Rb4GeO4 (P21/c): calculated and measured properties

Volume. Calculations give 20.82 Å³/atom with r2SCAN meta-GGA. Experiment gives 20.65 Å³/atom (diffraction).